Relaxed structures from a DFT study of interstitial Mg in Sb2Se3 (Pnma)

They can include metastable forms and reference structures, such as a clean host or a free molecule. Learned potentials proposed many of the starting structures, and made any amorphous part.

A periodic cell (MgSb48Se72, charge +2), relaxed in r2SCAN+rVV10:
121
Lattice="0 11.9659 11.609 0 11.9659 -11.609 -12.0115 0 11.609" pbc="T T T"
Se -0.66 10.937 -7.241
Se -0.659 14.988 -7.236
Sb -1.785 8.958 -5.341
Sb -1.769 12.964 -5.337
Sb -6.279 10.919 -4.044
Se -2.562 10.947 -3.552
Se -2.561 14.976 -3.551
Se -2.536 6.951 -3.532
Sb -0.363 2.977 -2.039
Sb -0.384 10.954 -1.96
Sb -0.382 14.964 -1.96
Sb -0.373 6.941 -1.941
Sb -0.373 18.979 -1.941
Se -5.335 12.952 -1.72
Se -5.393 9.003 -1.532
Se -5.383 16.9 -1.527
Sb -7.823 12.948 -1.173
Se -1.509 4.938 -0.602
Se -1.564 8.953 -0.612
Se -1.58 12.962 -0.637
Se -1.561 16.967 -0.611
Se -1.508 20.984 -0.6
Sb -7.768 8.89 -0.498
Sb -4.287 7.007 0.369
Sb -4.283 18.906 0.372
Sb -4.322 10.993 0.463
Sb -4.319 14.916 0.469
Se -10.437 11.08 0.684
Se -6.695 7.01 1.403
Se -6.697 10.892 1.549
Mg -8.355 12.946 1.583
Se -6.696 15.008 1.555
Sb -11.814 12.968 1.994
Se -3.491 5.025 2.191
Se -3.526 9.002 2.207
Se -3.524 16.905 2.211
Se -3.49 20.884 2.196
Se -3.493 12.95 2.267
Se -9.452 8.977 3.608
Se -9.454 16.949 3.609
Se -9.691 12.965 3.722
Sb -5.645 5.029 3.775
Sb -5.675 8.977 3.833
Sb -5.672 16.934 3.837
Sb -5.647 20.889 3.773
Sb -5.616 12.955 3.919
Se -0.635 6.969 4.271
Se -0.645 10.965 4.289
Se -0.646 14.957 4.288
Se -0.634 18.955 4.267
Se -4.48 3.007 5.1
Se -4.481 22.905 5.101
Se -4.436 6.986 5.154
Se -4.447 10.933 5.194
Se -4.445 14.968 5.196
Se -4.438 18.923 5.154
Sb -10.269 6.929 5.333
Sb -10.267 19.002 5.333
Sb -10.336 10.86 5.529
Sb -10.334 15.073 5.532
Sb -1.734 12.965 6.194
Se -7.494 0.991 6.296
Se -7.528 5.04 6.341
Sb -1.783 5.003 6.27
Sb -1.739 8.972 6.253
Sb -1.74 16.952 6.254
Se -7.531 20.863 6.34
Se -7.538 8.971 6.438
Se -7.536 12.95 6.416
Se -7.536 16.924 6.437
Se -11.368 4.977 7.295
Se -11.399 8.925 7.318
Se -11.403 12.962 7.343
Se -11.397 17 7.321
Sb -6.27 3.015 7.564
Sb -6.333 6.982 7.761
Sb -6.36 10.966 7.799
Sb -6.356 14.928 7.802
Sb -6.335 18.915 7.76
Se -2.528 10.975 8.039
Se -2.528 14.95 8.04
Se -2.536 7.007 8.08
Se -8.581 3.055 9.064
Se -8.59 22.851 9.057
Se -8.535 6.976 9.315
Se -8.547 10.966 9.337
Se -8.548 14.925 9.332
Se -8.539 18.92 9.309
Sb -0.365 10.975 9.569
Se -5.379 8.964 10.098
Se -5.376 12.948 10.108
Se -5.381 16.939 10.09
Se -1.533 12.962 10.967
Sb -7.758 5.033 11.114
Sb -7.773 8.969 11.137
Sb -7.774 16.916 11.132
Sb -7.764 12.946 11.156
Sb -4.265 10.945 12.02
Sb -4.267 14.965 12.017
Se -10.48 6.958 12.242
Se -10.504 10.964 12.208
Se -10.501 14.96 12.208
Se -10.479 18.968 12.242
Se -10.436 2.884 12.29
Se -6.688 6.925 13.024
Se -6.649 10.944 13.087
Se -6.652 14.962 13.083
Sb -11.677 8.968 13.58
Sb -11.678 12.966 13.571
Sb -11.674 16.963 13.579
Sb -11.6 4.974 13.666
Sb -11.599 20.956 13.669
Se -3.469 12.957 13.823
Se -9.489 8.989 15.13
Se -9.501 12.962 15.125
Se -9.487 16.936 15.13
Sb -5.679 12.957 15.314
Sb -10.27 10.979 16.941
Sb -10.272 14.951 16.941
Se -11.369 8.982 18.906
Se -11.38 12.962 18.882

A periodic cell (MgSb48Se72), relaxed in r2SCAN+rVV10:
121
Lattice="0 11.9659 11.609 0 11.9659 -11.609 -12.0115 0 11.609" pbc="T T T"
Se -0.684 10.928 -7.302
Se -0.702 14.922 -7.271
Se -4.461 11.119 -6.378
Sb -1.771 12.929 -5.378
Sb -1.791 8.942 -5.343
Sb -6.373 11.061 -3.823
Se -2.546 14.923 -3.554
Se -2.562 6.942 -3.541
Se -2.563 10.934 -3.538
Se -8.551 11.034 -2.225
Sb -0.332 14.927 -2.051
Sb -0.351 18.944 -2.056
Sb -0.336 2.939 -2.029
Sb -0.369 6.986 -2.023
Sb -0.392 10.933 -1.988
Se -5.436 8.994 -1.53
Se -5.362 12.981 -1.444
Se -5.314 16.929 -1.442
Se -1.467 16.939 -0.704
Se -1.532 4.963 -0.638
Se -1.562 8.939 -0.622
Se -1.541 12.95 -0.638
Se -1.544 20.917 -0.627
Sb -7.774 12.944 -0.477
Sb -7.779 8.998 -0.361
Sb -4.299 6.973 0.421
Sb -4.183 14.966 0.404
Sb -4.241 11.032 0.534
Sb -4.161 18.933 0.5
Se -10.505 10.968 0.637
Se -6.692 6.968 1.454
Se -6.654 10.938 1.502
Se -6.519 14.995 1.583
Sb -11.699 12.954 1.999
Se -3.228 16.98 2.141
Se -3.543 4.979 2.215
Se -3.512 8.935 2.26
Se -3.478 12.922 2.315
Se -3.511 20.977 2.301
Se -9.527 8.954 3.539
Mg -5.213 16.284 3.476
Se -9.518 12.942 3.558
Se -9.653 16.886 3.558
Sb -5.7 4.983 3.825
Sb -5.689 8.915 3.815
Sb -5.681 12.828 3.955
Sb -5.66 21.032 3.978
Se -0.732 6.979 4.295
Se -0.676 10.973 4.285
Se -0.686 14.944 4.309
Se -0.681 18.92 4.295
Sb -7.057 18.034 4.427
Se -4.489 3.019 5.161
Se -4.506 6.936 5.184
Se -4.485 10.823 5.225
Se -4.588 19.014 5.226
Sb -10.302 6.95 5.332
Sb -10.306 10.937 5.342
Se -4.493 14.697 5.327
Sb -10.35 18.945 5.328
Sb -10.327 14.899 5.384
Sb -1.78 8.977 6.215
Sb -1.766 16.93 6.218
Sb -1.799 4.965 6.251
Sb -1.767 12.974 6.263
Se -7.583 1.051 6.408
Se -7.584 4.967 6.433
Se -7.587 12.892 6.432
Se -7.595 8.908 6.459
Se -7.539 21.047 6.498
Se -7.732 16.96 6.74
Se -11.409 4.973 7.288
Se -11.413 8.942 7.302
Se -11.406 12.904 7.307
Se -11.432 16.935 7.307
Sb -6.399 3 7.808
Sb -6.399 6.948 7.807
Sb -6.405 10.887 7.848
Sb -6.338 14.84 7.766
Se -2.55 6.987 8.045
Sb -6.361 19.086 8.046
Se -2.567 10.953 8.067
Se -2.532 14.957 8.071
Se -8.557 14.919 9.327
Se -8.535 2.997 9.391
Se -8.534 6.913 9.411
Se -8.588 10.934 9.36
Se -8.604 19.007 9.411
Sb -0.396 10.951 9.605
Se -5.395 8.975 10.082
Se -5.403 12.931 10.088
Se -5.418 16.961 10.067
Se -1.545 12.956 10.975
Sb -7.796 16.896 11.139
Sb -7.75 8.944 11.192
Sb -7.788 12.917 11.153
Sb -7.684 4.994 11.264
Sb -4.304 14.928 12.034
Sb -4.292 10.945 12.052
Se -10.495 2.975 12.247
Se -10.506 10.944 12.244
Se -10.482 14.938 12.206
Se -10.484 18.946 12.225
Se -10.502 6.958 12.257
Se -6.602 7.006 13.041
Se -6.685 10.974 13.071
Se -6.697 14.963 13.054
Sb -11.815 4.971 13.416
Sb -11.691 12.953 13.547
Sb -11.677 16.94 13.544
Sb -11.72 8.971 13.616
Sb -11.702 20.93 13.557
Se -3.52 12.981 13.842
Se -9.522 12.96 15.141
Se -9.512 16.926 15.143
Se -9.537 8.963 15.153
Sb -5.69 13.011 15.439
Sb -10.304 10.96 16.949
Sb -10.299 14.937 16.948
Se -11.404 8.982 18.875
Se -11.385 12.955 18.932

A periodic cell (MgSb48Se72, charge +2), relaxed in r2SCAN+rVV10:
121
Lattice="0 11.9659 11.609 0 11.9659 -11.609 -12.0115 0 11.609" pbc="T T T"
Se -0.66 10.96 -7.247
Se -0.662 15.014 -7.235
Sb -1.788 8.977 -5.356
Sb -1.773 12.991 -5.346
Sb -6.285 10.897 -4.044
Se -2.552 10.963 -3.565
Se -2.556 14.993 -3.554
Se -2.535 6.973 -3.544
Sb -0.362 2.997 -2.023
Sb -0.385 10.97 -1.962
Sb -0.384 14.98 -1.958
Sb -0.378 6.962 -1.945
Sb -0.372 18.998 -1.935
Se -5.342 12.934 -1.718
Se -5.393 8.988 -1.539
Se -5.388 16.88 -1.524
Sb -7.83 12.932 -1.176
Se -1.521 4.969 -0.606
Se -1.569 8.975 -0.614
Se -1.579 12.976 -0.635
Se -1.562 16.984 -0.605
Se -1.508 21.007 -0.603
Sb -7.767 8.862 -0.504
Sb -4.287 6.98 0.359
Sb -4.284 18.883 0.371
Sb -4.309 10.967 0.463
Sb -4.326 14.893 0.466
Se -10.427 11.104 0.682
Se -6.694 6.988 1.396
Se -6.681 10.848 1.552
Mg -8.341 12.871 1.589
Se -6.706 14.969 1.552
Sb -11.806 12.999 1.983
Se -3.496 5.006 2.188
Se -3.523 8.973 2.203
Se -3.528 16.886 2.208
Se -3.486 20.868 2.192
Se -3.489 12.929 2.261
Se -9.448 9.003 3.604
Se -9.466 16.978 3.607
Se -9.69 13.001 3.715
Sb -5.644 5.02 3.777
Sb -5.667 8.963 3.834
Sb -5.68 16.92 3.826
Sb -5.642 20.878 3.769
Sb -5.606 12.941 3.917
Se -0.642 7.003 4.292
Se -0.646 10.981 4.3
Se -0.645 14.974 4.291
Se -0.628 18.971 4.257
Se -4.481 2.998 5.095
Se -4.448 18.908 5.147
Se -4.483 22.897 5.094
Se -4.434 6.969 5.154
Se -4.447 10.921 5.197
Se -4.449 14.959 5.192
Sb -10.265 6.961 5.331
Sb -10.265 19.026 5.332
Sb -10.335 10.897 5.513
Sb -10.34 15.111 5.532
Sb -1.739 12.988 6.2
Se -7.529 5.017 6.335
Sb -1.791 5.034 6.273
Sb -1.744 8.995 6.252
Sb -1.746 16.973 6.251
Se -7.53 20.84 6.332
Se -7.536 8.945 6.43
Se -7.534 12.919 6.406
Se -7.535 16.898 6.427
Se -11.369 4.998 7.279
Se -11.403 8.949 7.299
Se -11.409 12.981 7.334
Se -11.403 17.021 7.322
Sb -6.273 2.992 7.558
Sb -6.337 18.89 7.749
Sb -6.337 6.958 7.76
Sb -6.366 10.94 7.795
Sb -6.365 14.899 7.789
Se -2.536 11.002 8.039
Se -2.523 14.975 8.037
Se -2.533 7.026 8.081
Se -8.583 3.041 9.063
Se -8.593 22.836 9.056
Se -8.533 6.959 9.317
Se -8.552 10.95 9.335
Se -8.548 14.903 9.331
Se -8.538 18.898 9.304
Sb -0.37 10.996 9.558
Se -5.38 8.942 10.096
Se -5.381 12.93 10.105
Se -5.383 16.92 10.082
Se -1.539 12.99 10.97
Sb -7.763 5.01 11.117
Sb -7.773 8.956 11.136
Sb -7.774 16.889 11.13
Sb -7.769 12.923 11.158
Sb -4.267 10.925 12.013
Sb -4.27 14.944 12.012
Se -10.476 6.98 12.24
Se -10.5 10.976 12.21
Se -10.495 14.963 12.208
Se -10.476 18.979 12.246
Se -10.444 2.925 12.282
Se -6.69 6.906 13.021
Se -6.649 10.926 13.084
Se -6.656 14.941 13.075
Sb -11.608 4.997 13.649
Sb -11.678 8.989 13.577
Sb -11.679 12.982 13.575
Sb -11.671 16.975 13.574
Sb -11.596 20.977 13.674
Se -3.479 12.938 13.816
Se -9.494 9.009 15.135
Se -9.494 12.975 15.126
Se -9.486 16.952 15.132
Sb -5.68 12.946 15.318
Sb -10.269 11.009 16.946
Sb -10.267 14.974 16.939
Se -7.492 12.934 17.896
Se -11.376 9.008 18.914
Se -11.383 12.983 18.883

A periodic cell (MgSb24Se36, charge +2), relaxed in r2SCAN+rVV10:
61
Lattice="0 0 -11.609 0 -11.9659 0 -12.0115 0 0" pbc="T T T"
Sb -4.105 -8.971 -11.228
Sb -4.267 -4.994 -11.18
Sb -4.258 -1.029 -11.192
Se -10.688 -8.942 -11.036
Se -10.541 -4.958 -10.943
Se -10.526 -0.964 -10.944
Se -6.643 -5.05 -10.109
Se -6.656 -1.054 -10.148
Se -6.417 -9.167 -10.017
Sb -11.781 -10.99 -9.56
Sb -11.834 -6.879 -9.581
Sb -11.719 -2.947 -9.602
Se -3.393 -11.041 -9.38
Mg -8.786 -8.803 -9.423
Se -3.415 -7.01 -9.375
Se -3.456 -3.02 -9.369
Se -9.554 -10.873 -8.053
Se -9.617 -6.889 -8.025
Se -9.544 -2.917 -8.006
Sb -5.548 -11.029 -7.791
Sb -5.587 -7.009 -7.788
Sb -5.625 -3.023 -7.831
Se -0.704 -8.899 -7.261
Se -0.666 -4.91 -7.278
Se -0.66 -0.905 -7.283
Se -4.445 -9.009 -6.42
Se -4.459 -4.997 -6.423
Se -4.441 -1.086 -6.38
Sb -10.329 -1 -6.156
Sb -10.372 -8.882 -6.12
Sb -10.345 -4.775 -6.111
Sb -1.799 -10.873 -5.379
Sb -1.796 -6.827 -5.38
Se -7.543 -7.069 -5.254
Sb -1.847 -2.867 -5.302
Se -7.547 -11.075 -5.218
Se -7.571 -3.091 -5.178
Se -11.427 -10.896 -4.289
Se -11.422 -6.891 -4.294
Se -11.36 -2.895 -4.347
Sb -6.382 -9.067 -3.894
Sb -6.364 -5.077 -3.893
Sb -6.362 -1.077 -3.855
Se -2.589 -8.882 -3.585
Se -2.499 -4.864 -3.526
Se -2.505 -0.927 -3.52
Se -8.578 -9.028 -2.326
Se -8.55 -5.072 -2.272
Se -8.553 -1.069 -2.258
Sb -0.418 -8.863 -2.131
Sb -0.34 -4.872 -1.875
Sb -0.35 -0.881 -1.888
Se -5.342 -11.006 -1.531
Se -5.326 -7.062 -1.502
Se -5.363 -3.06 -1.503
Se -1.569 -6.867 -0.654
Sb -7.744 -11.096 -0.561
Se -1.558 -10.851 -0.643
Sb -7.758 -7.024 -0.62
Se -1.558 -2.879 -0.578
Sb -7.704 -3.064 -0.38

A periodic cell (MgSb24Se36, charge +2), relaxed in HSE06:
61
Lattice="0 0 -11.609 0 -11.9659 0 -12.0115 0 0" pbc="T T T"
Sb -4.315 -4.977 -11.292
Sb -4.355 -0.978 -11.154
Sb -4.34 -8.98 -11.146
Se -10.46 -9.114 -10.885
Se -10.49 -5.007 -10.898
Se -10.467 -0.901 -10.88
Se -6.71 -5.003 -10.262
Se -6.698 -8.92 -10.058
Mg -8.402 -10.992 -10.014
Se -6.697 -1.076 -10.047
Sb -11.816 -10.982 -9.582
Sb -11.595 -6.999 -9.504
Se -3.549 -6.975 -9.456
Sb -11.602 -3.012 -9.5
Se -3.554 -3.001 -9.462
Se -3.491 -10.971 -9.39
Se -9.481 -6.999 -7.958
Se -9.485 -2.97 -7.96
Se -9.739 -10.965 -7.865
Sb -5.581 -10.946 -7.767
Sb -5.625 -6.934 -7.793
Sb -5.624 -3.002 -7.792
Se -0.595 -4.977 -7.333
Se -0.648 -8.922 -7.188
Se -0.65 -1.017 -7.188
Se -4.451 -8.909 -6.46
Se -4.409 -4.966 -6.469
Se -4.451 -1.012 -6.465
Sb -10.269 -4.983 -6.248
Sb -10.343 -8.865 -6.055
Sb -10.342 -1.095 -6.066
Sb -1.732 -10.931 -5.36
Se -7.476 -11.021 -5.289
Sb -1.76 -6.931 -5.29
Sb -1.765 -2.969 -5.289
Se -7.517 -6.973 -5.225
Se -7.519 -3.087 -5.227
Se -11.414 -10.956 -4.271
Se -11.395 -6.926 -4.274
Se -11.399 -3.024 -4.278
Sb -6.321 -8.995 -3.986
Sb -6.32 -1.06 -3.985
Sb -6.351 -5.023 -3.846
Se -2.502 -8.93 -3.552
Se -2.509 -0.986 -3.556
Se -2.493 -4.959 -3.488
Se -8.585 -8.94 -2.511
Se -8.59 -1.077 -2.516
Se -8.525 -5.009 -2.282
Sb -0.392 -8.923 -1.967
Sb -0.397 -0.951 -1.973
Sb -0.393 -4.935 -1.856
Se -5.349 -10.986 -1.7
Se -5.415 -7.032 -1.523
Se -5.419 -2.965 -1.515
Sb -7.811 -10.996 -1.142
Se -1.554 -10.918 -0.629
Se -1.521 -6.954 -0.557
Se -1.52 -2.911 -0.559
Sb -7.758 -6.963 -0.479
Sb -7.774 -3.074 -0.492

A periodic cell (MgSb24Se36, charge +1, net moment 1 μB), relaxed in HSE06:
61
Lattice="0 0 -11.609 0 -11.9659 0 -12.0115 0 0" pbc="T T T"
Sb -4.109 -8.998 -11.196
Sb -4.102 -5.051 -11.214
Se -10.426 -9.084 -11.059
Sb -4.142 -0.975 -11.107
Se -10.417 -5.052 -11.026
Se -10.471 -1.081 -10.987
Se -6.531 -1.027 -10.158
Se -6.469 -5.041 -10.136
Se -6.409 -8.892 -10
Sb -11.766 -7.064 -10.017
Sb -11.637 -11.04 -9.686
Sb -11.657 -3.074 -9.684
Se -3.096 -7.006 -9.61
Se -3.401 -11.013 -9.354
Se -3.378 -3.017 -9.38
Mg -5.072 -7.365 -8.152
Se -9.513 -11.018 -8.087
Se -9.652 -7.106 -8.082
Se -9.545 -3.06 -8.082
Sb -5.506 -2.963 -7.827
Sb -5.558 -11.01 -7.708
Se -0.747 -5.027 -7.364
Se -0.632 -1.042 -7.352
Se -0.661 -9.024 -7.304
Sb -7.299 -5.839 -7.069
Se -4.661 -5.119 -6.535
Se -4.486 -9.097 -6.362
Se -4.401 -1.039 -6.398
Sb -10.299 -9.071 -6.295
Sb -10.435 -5.026 -6.296
Sb -10.276 -1.057 -6.343
Sb -1.723 -10.981 -5.443
Sb -1.765 -7.024 -5.439
Sb -1.772 -2.987 -5.421
Se -7.518 -11.063 -5.16
Se -7.525 -3.045 -5.075
Se -7.747 -7.024 -4.82
Se -11.382 -11.049 -4.373
Se -11.42 -7.02 -4.39
Se -11.402 -3.03 -4.42
Sb -6.308 -9.161 -3.792
Sb -6.354 -1.063 -3.784
Se -2.436 -9.015 -3.613
Se -2.467 -5.009 -3.618
Se -2.485 -1.04 -3.599
Sb -6.335 -4.907 -3.548
Sb -0.239 -9.061 -2.162
Se -8.437 -9.022 -2.195
Sb -0.284 -4.946 -2.157
Se -8.481 -1.015 -2.175
Se -8.482 -5.021 -2.095
Sb -0.368 -1.021 -2.042
Se -5.326 -10.998 -1.51
Se -5.286 -7.022 -1.467
Se -5.372 -3.027 -1.545
Se -1.357 -7.007 -0.807
Se -1.459 -10.968 -0.708
Se -1.479 -3.028 -0.695
Sb -7.682 -11.048 -0.479
Sb -7.609 -7.047 -0.332
Sb -7.66 -3.008 -0.346

A periodic cell (MgSb24Se36), relaxed in HSE06:
61
Lattice="0 0 -11.609 0 -11.9659 0 -12.0115 0 0" pbc="T T T"
Sb -4.125 -8.999 -11.262
Sb -4.121 -5.011 -11.176
Sb -4.179 -0.988 -11.128
Se -10.427 -9.064 -11.013
Se -10.432 -5.051 -10.997
Se -10.476 -1.075 -10.969
Se -6.52 -4.992 -10.192
Se -6.565 -1.026 -10.173
Se -6.433 -8.945 -10.094
Sb -11.777 -7.055 -9.954
Sb -11.654 -11.037 -9.685
Sb -11.674 -3.067 -9.661
Se -3.168 -6.992 -9.593
Se -3.412 -11.016 -9.388
Se -3.435 -3.003 -9.363
Se -9.534 -11.015 -8.075
Mg -5.114 -7.565 -8.145
Se -9.677 -7.086 -8.063
Se -9.543 -3.054 -8.089
Sb -5.536 -11.053 -7.7
Sb -5.55 -2.975 -7.711
Se -0.671 -9.021 -7.283
Se -0.715 -5.009 -7.322
Se -0.64 -1.042 -7.331
Sb -7.121 -5.972 -7.226
Se -4.595 -5.029 -6.477
Se -4.379 -1.019 -6.369
Se -4.417 -9.189 -6.322
Sb -10.312 -9.08 -6.268
Sb -10.341 -5.05 -6.334
Sb -10.284 -1.066 -6.327
Sb -1.729 -10.972 -5.406
Sb -1.744 -7.005 -5.417
Sb -1.75 -3.002 -5.406
Se -7.54 -11.046 -5.201
Se -7.502 -3.014 -5.124
Se -7.713 -7.02 -4.883
Se -11.37 -11.042 -4.354
Se -11.406 -7.017 -4.37
Se -11.393 -3.017 -4.386
Sb -6.337 -9.128 -3.846
Sb -6.379 -1.034 -3.78
Se -2.426 -9.006 -3.585
Se -2.45 -5.005 -3.592
Sb -6.35 -4.919 -3.635
Se -2.488 -1.029 -3.574
Se -8.45 -9.022 -2.222
Se -8.504 -0.994 -2.198
Sb -0.225 -9.037 -2.14
Se -8.486 -5.014 -2.14
Sb -0.269 -4.94 -2.13
Sb -0.359 -1.016 -2.047
Se -5.381 -3.013 -1.568
Se -5.324 -11.002 -1.496
Se -5.283 -7.012 -1.499
Se -1.358 -7 -0.784
Se -1.444 -10.954 -0.695
Se -1.471 -3.019 -0.686
Sb -7.681 -11.05 -0.47
Sb -7.613 -7.046 -0.39
Sb -7.662 -3.019 -0.367

A periodic cell (MgSb24Se36, charge +2), relaxed in DD-RSH-CAM with forces of up to 0.14 eV/Å left:
61
Lattice="0 0 -11.609 0 -11.9659 0 -12.0115 0 0" pbc="T T T"
Sb -4.311 -4.98 -11.301
Sb -4.331 -8.984 -11.155
Sb -4.348 -0.974 -11.162
Se -10.462 -9.118 -10.885
Se -10.492 -5.008 -10.905
Se -10.47 -0.9 -10.879
Se -6.703 -5.003 -10.237
Se -6.696 -8.921 -10.052
Mg -8.407 -10.992 -10.02
Se -6.696 -1.076 -10.041
Sb -11.836 -10.982 -9.584
Sb -11.606 -6.998 -9.503
Se -3.557 -6.975 -9.452
Sb -11.612 -3.013 -9.498
Se -3.563 -3.004 -9.461
Se -3.485 -10.97 -9.383
Se -9.474 -7 -7.965
Se -9.477 -2.966 -7.967
Se -9.739 -10.968 -7.867
Sb -5.588 -10.946 -7.76
Sb -5.636 -6.937 -7.781
Sb -5.634 -2.999 -7.779
Se -0.606 -4.977 -7.333
Se -0.654 -8.92 -7.191
Se -0.656 -1.015 -7.194
Se -4.448 -8.911 -6.451
Se -4.408 -4.966 -6.462
Se -4.449 -1.009 -6.455
Sb -10.265 -4.982 -6.25
Sb -10.335 -8.867 -6.061
Sb -10.337 -1.094 -6.07
Sb -1.742 -10.933 -5.355
Se -7.478 -11.022 -5.3
Sb -1.767 -6.931 -5.285
Sb -1.769 -2.967 -5.286
Se -7.518 -6.976 -5.232
Se -7.519 -3.085 -5.234
Se -11.412 -10.956 -4.268
Se -11.391 -6.924 -4.269
Se -11.394 -3.028 -4.269
Sb -6.308 -8.999 -3.996
Sb -6.307 -1.057 -3.995
Sb -6.339 -5.024 -3.859
Se -2.508 -8.934 -3.541
Se -2.496 -4.955 -3.48
Se -2.517 -0.983 -3.544
Se -8.587 -8.927 -2.516
Se -8.592 -1.087 -2.523
Se -8.528 -5.009 -2.298
Sb -0.379 -8.921 -1.963
Sb -0.383 -0.949 -1.97
Sb -0.381 -4.934 -1.848
Se -5.343 -10.987 -1.716
Se -5.414 -7.037 -1.539
Se -5.417 -2.961 -1.531
Sb -7.811 -10.996 -1.148
Se -1.552 -10.916 -0.62
Sb -7.761 -6.96 -0.481
Se -1.518 -6.954 -0.544
Sb -7.778 -3.077 -0.495
Se -1.519 -2.907 -0.548

A periodic cell (MgSb24Se36, charge +1, net moment 1 μB), relaxed in DD-RSH-CAM:
61
Lattice="0 0 -11.609 0 -11.9659 0 -12.0115 0 0" pbc="T T T"
Sb -4.107 -9.004 -11.198
Sb -4.096 -5.046 -11.218
Se -10.428 -9.086 -11.066
Sb -4.136 -0.977 -11.105
Se -10.419 -5.053 -11.033
Se -10.472 -1.083 -10.994
Se -6.471 -5.037 -10.133
Se -6.533 -1.027 -10.147
Se -6.412 -8.892 -9.991
Sb -11.781 -7.065 -10.024
Sb -11.65 -11.041 -9.688
Sb -11.67 -3.074 -9.687
Se -3.091 -7.008 -9.604
Se -3.37 -3.019 -9.372
Se -3.393 -11.011 -9.346
Se -9.508 -11.018 -8.092
Mg -5.07 -7.36 -8.147
Se -9.651 -7.107 -8.089
Se -9.539 -3.063 -8.089
Sb -5.511 -2.969 -7.819
Sb -5.567 -11.006 -7.703
Se -0.754 -5.023 -7.368
Se -0.636 -1.04 -7.354
Se -0.664 -9.022 -7.309
Sb -7.303 -5.851 -7.076
Se -4.65 -5.122 -6.526
Se -4.484 -9.089 -6.354
Se -4.4 -1.035 -6.389
Sb -10.295 -9.074 -6.294
Sb -10.431 -5.023 -6.3
Sb -10.27 -1.059 -6.345
Sb -1.729 -10.982 -5.44
Sb -1.771 -7.022 -5.439
Sb -1.779 -2.988 -5.422
Se -7.518 -11.062 -5.17
Se -7.522 -3.05 -5.09
Se -7.757 -7.026 -4.812
Se -11.375 -11.051 -4.368
Se -11.415 -7.02 -4.387
Se -11.397 -3.029 -4.417
Sb -6.303 -9.158 -3.796
Sb -6.347 -1.065 -3.79
Se -2.442 -9.014 -3.607
Se -2.471 -5.008 -3.614
Sb -6.327 -4.914 -3.552
Se -2.488 -1.038 -3.592
Sb -0.228 -9.06 -2.163
Se -8.444 -9.022 -2.196
Sb -0.271 -4.946 -2.159
Se -8.486 -1.013 -2.18
Se -8.486 -5.019 -2.1
Sb -0.357 -1.019 -2.039
Se -5.322 -11.001 -1.512
Se -5.283 -7.022 -1.474
Se -5.364 -3.023 -1.549
Se -1.366 -7.006 -0.811
Se -1.46 -10.964 -0.701
Se -1.48 -3.027 -0.689
Sb -7.686 -11.046 -0.472
Sb -7.614 -7.046 -0.331
Sb -7.665 -3.006 -0.347

A periodic cell (MgSb24Se36), relaxed in DD-RSH-CAM:
61
Lattice="0 0 -11.609 0 -11.9659 0 -12.0115 0 0" pbc="T T T"
Sb -4.12 -9.004 -11.265
Sb -4.115 -5.008 -11.182
Sb -4.173 -0.989 -11.126
Se -10.428 -9.067 -11.02
Se -10.432 -5.051 -11.004
Se -10.478 -1.077 -10.976
Se -6.522 -4.99 -10.19
Se -6.567 -1.025 -10.164
Se -6.433 -8.943 -10.087
Sb -11.79 -7.055 -9.961
Sb -11.667 -11.038 -9.688
Sb -11.686 -3.068 -9.663
Se -3.16 -6.994 -9.588
Se -3.404 -11.012 -9.38
Se -3.428 -3.006 -9.357
Se -9.529 -11.016 -8.081
Mg -5.108 -7.562 -8.143
Se -9.673 -7.088 -8.066
Se -9.537 -3.055 -8.094
Sb -5.547 -11.049 -7.696
Sb -5.559 -2.982 -7.705
Se -0.672 -9.018 -7.285
Se -0.721 -5.007 -7.327
Se -0.645 -1.041 -7.334
Sb -7.132 -5.977 -7.233
Se -4.59 -5.039 -6.471
Se -4.382 -1.018 -6.36
Se -4.417 -9.182 -6.315
Sb -10.306 -9.084 -6.266
Sb -10.338 -5.045 -6.333
Sb -10.278 -1.066 -6.329
Sb -1.736 -10.972 -5.405
Sb -1.75 -7.003 -5.415
Sb -1.757 -3.003 -5.406
Se -7.54 -11.046 -5.211
Se -7.501 -3.02 -5.135
Se -7.721 -7.021 -4.881
Se -11.401 -7.017 -4.366
Se -11.389 -3.015 -4.381
Se -11.366 -11.043 -4.35
Sb -6.329 -9.127 -3.848
Sb -6.372 -1.036 -3.784
Se -2.429 -9.005 -3.579
Se -2.453 -5.004 -3.586
Sb -6.341 -4.925 -3.638
Se -2.492 -1.028 -3.568
Se -8.456 -9.022 -2.225
Se -8.508 -0.993 -2.202
Sb -0.212 -9.036 -2.141
Se -8.49 -5.011 -2.145
Sb -0.256 -4.939 -2.13
Sb -0.348 -1.015 -2.045
Se -5.374 -3.01 -1.571
Se -5.322 -11.004 -1.498
Se -5.281 -7.013 -1.506
Se -1.363 -6.999 -0.786
Se -1.444 -10.951 -0.688
Se -1.472 -3.018 -0.679
Sb -7.685 -11.046 -0.463
Sb -7.619 -7.043 -0.389
Sb -7.669 -3.017 -0.368
